Computed values

When bixbyite yttria is calculated with vdW-DF-cx, the bulk modulus B$_{0}$ is 148 GPa. When it is measured, the bulk modulus is 147 GPa (C-type cubic bixbyite, powder, high-pressure XRD).

We ran revTPSS on K2S (Fm-3m) and found that its cell volume per atom is 34.5 Å3/atom. In the lab, K2S (Fm-3m) shows a volume of 33.65 Å³/atom (diffraction).

When zircon terbium vanadate is calculated with PBE0, the isotropic shear modulus is 53.4 GPa, the isotropic Young's modulus is 142 GPa, the isotropic transverse contraction ratio is 0.330, the C$_{11}$ is 250 GPa, the C$_{12}$ is 45.7 GPa and the C$_{13}$ is 88.2 GPa. In the lab, it shows a C11 of 240 GPa and a C12 of 55 GPa.

When jalpaite (Ag$_{3}$CuS$_{2}$) is calculated with DFT-PBE, the lattice parameter a is 8.909 Å and the c-axis length is 11.647 Å. Experiment gives Ag3CuS2 (I41/amd) a = 8.671, c = 11.757 Å (diffraction).